DFT results

As measured, YN (Fm-3m) has a band gap of 1.5 eV. We ran HSE on rock-salt yttrium(III) nitride (Fm3̄m, cubic) and found that its theoretical band gap Eg is 1.12 eV. When GeO2 (P42/mnm) is measured, the band gap is 4.68 eV (rutile). We ran GW (G0W0 from PBE) on rutile germanium oxide (P4₂/mnm, tetragonal) and found that its theoretical band gap Eg is 3.29 eV. When a sheet of Mg2FeO6 is calculated with GGA-PBEsol, the theoretical band gap Eg is 0.00 eV. When CTi₃Tl (Pm3̄m, cubic) is calculated with GGA-PBE, the theoretical band gap Eg is 0.00 eV. When LaYFe2O6 (P4/mmm) is calculated with RPBE, the theoretical band gap Eg is 0.00 eV. We ran LDA on CdSb₂Sn (R3m, rhombohedral) and found that its theoretical band gap Eg is 0.00 eV. Experimentally, SnSSe (alloy, P-3m1) has a band gap of 1.59 eV (nanostructure, diffuse reflectance). We ran PBE0@PBE on SnSSe (R3m) (-1.6% uniaxial strain along [1-100]) and found that its theoretical band gap Eg is 1.68 eV. When alpha-Ga₄GeO₈ is calculated with PBE0@PBE, the theoretical band gap Eg is 4.82 eV.